DFT results

When LiNi4In in F-43m is calculated with PBEsol, the E_f is -0.11 eV atom⁻¹.
When rubidium iodate in No. 160 is calculated with HSE06, the calculated energy band gap is 3.97 eV. Measurements on it find a band gap of 4.0 eV (powder).
We ran r2SCAN on Cs4Fe3RuO8 in No. 81 and found that its net spin moment is 0.00 μB/atom.
When InAlTe2 in No. 108 is calculated with r²SCAN+rVV10, the incompressibility is 28 GPa.